Calculated properties

| formula | symmetry | case | functional | remark | result | experiment |
|---|---|---|---|---|---|---|
| MgBi$_{2}$Te$_{4}$ | - | nanosheet | PBEsol+D3 | - | E$_{vac}$ − E$_{CBM}$ 4.25 eV | - |
| BaPtSn$_{3}$ | I4mm | neutral point defect $\mathrm{Va_{Pt}}$, supercell size: 25 atoms | DFT-r2SCAN | - | electronic DOS in a window of about ±0.4 eV centered on the Fermi energy 0.352 states/eV per atom | - |
| Sc$_{6}$AgTe$_{2}$ | P$\bar{6}$2m | - | r²SCAN+rVV10 | - | electronic DOS in a window of about ±0.2 eV centered on the Fermi energy 0.966 states/eV per atom | - |
| SrMnSb$_{2}$(101) slab | P4/nmm | 4.1 Å slab | DFT-PBEsol | not the ground state | average nearest-neighbor distance 2.832 Å; extent of the slab's atomic coordinates along the surface normal 3.450 Å; shortest interatomic contact 2.571 Å | - |
| SrZnOTe(100) slab | Cmc2$_{1}$ | 4.2 Å slab | DFT-PBEsol | - | surface energy γ 0.52 J/m2 | - |
| Ag2Cu3Al2 | C2/m | (001) surface, 6.9 Å film | DFT-r2SCAN | - | work function Φ 4.13 eV | - |
| CaMg11Pd | C2/m | - | optB86b-vdW | - | electronic DOS in a window of about ±0.4 eV centered on the Fermi energy 0.490 states/eV per atom | - |
| Ba$_{2}$SrIn$_{2}$AsP$_{3}$ | Cm | - | DFT-PBEsol | - | volume 27.6 Å^3/atom | - |
| H$_{2}$ZnSO$_{5}$ | C2/c | neutral point defect $\mathrm{Va_{Zn}}$, supercell size: 36 atoms | r²SCAN+rVV10 | - | net magnetic moment of the simulation cell (spin only) 2 μ_B; highest spin magnetic moment among all atomic sites 0.266 μ_B | - |
| Co$_{3}$AuSn$_{2}$(10$\bar{1}$0) slab | P$\bar{3}$m1 | 11.2 Å slab | DFT-HSE06 | - | calculated E$_{gap}$ 0.00 eV | - |
| HCrO$_{2}$ | Cc | - | DFT-HSE06 | - | calculated largest energy gap near the Fermi level 4.568 eV; calculated ε(lowest unoccupied) − ε(highest occupied) 4.568 eV; highest spin magnetic moment among all atomic sites 2.584 μ_B | HCrO2 (phase not stated): optical gap 3.0 eV (n-type inner layer of passive film on Cr, pH 8.5 buffer, photocurrent spectroscopy) |
| Au8In | C2/m | - | PET-MAD-S 1.6 (machine-learned potential) | - | enthalpy of formation -0.05 eV atom⁻¹ | - |
| Pt$_{3}$Cu$_{16}$Au$_{2}$Zn$_{3}$ | P1 | intermediate defect pair | r²SCAN+SOC | doubtful: it includes the strain energy of another functional's geometry | E(pair) − E(isolated defects) -0.098 eV | - |
| LaVO4 | I41/a | (001) surface, 11.9 Å film | DFT-HSE06 | - | calculated E$_{gap}$ 4.63 eV | bulk LaVO4 (monoclinic monazite, P21/c): band gap 3.5 eV (powder) |
| CsCO$_{3}$(11$\bar{2}$0) slab | R$\bar{3}$c | 8.9 Å slab | PBEsol+D3 | doubtful: it includes the strain energy of another functional's geometry | surface energy γ 0.24 J/m2 | - |
| CuGePSe(11$\bar{2}$0) slab | R3m | 13.4 Å slab | DFT-PBEsol | - | work function Φ 4.87 eV | - |
| SrMgZn | - | film, in (001) orientation,, approximately 8 Å thick, indexed in the ordered unit cell, with Ba on the outermost Sr sites | DFT-PBEsol | - | work function Φ 2.09 eV | - |
| O1-NiO2 | P-3m1 | Br substituting for O, 5.56% Br | PBEsol+DMFT | - | largest screened d-shell local moment in the paramagnetic phase 0.263 μ_B; maximum instantaneous local moment of a d shell 1.226 μ_B | - |
| LaTaSi$_{3}$ | P6$_{3}$/mmc | - | DFT-HSE06 | - | electronic DOS in a window of about ±0.2 eV centered on the Fermi energy 0.317 states/eV per atom | - |
| MgAgCl$_{3}$(10$\bar{1}$0) slab | P$\bar{3}$1m | 17.0 Å slab | PET-OMat-S (machine-learned potential) | - | surface energy γ 0.17 J/m2 | - |
| BaAgCuSb2 | - | (100) film, about 7 Å thick (on the ordered crystal's own axes), with Co for the outermost Cu | DFT-r2SCAN | - | electronic DOS in a window of about ±0.2 eV centered on the Fermi energy 0.427 states/eV per atom; near-E$_{F}$ spin polarization -8.34 %; highest spin magnetic moment among all atomic sites 1.859 μ_B | - |
| Y$_{3}$Sc$_{2}$InN$_{6}$ | P2/m | neutral point defect $\mathrm{Sc_{Y}}$ (site 1 of 2), supercell size: 24 atoms, reference: pure elements | DFT-r2SCAN | - | defect formation energy -0.40 eV | - |
| Ti$_2$Rh | I4/mmm, No. 139 | Ti-site K, substitution level 1/18 | DFT-r2SCAN | - | substitution energy E$_{sub}$ 5.92 eV | - |
| Ti$_{3}$Rh | Cmcm | - | DFT-r2SCAN | - | electronic DOS in a window of about ±0.2 eV centered on the Fermi energy 0.840 states/eV per atom | - |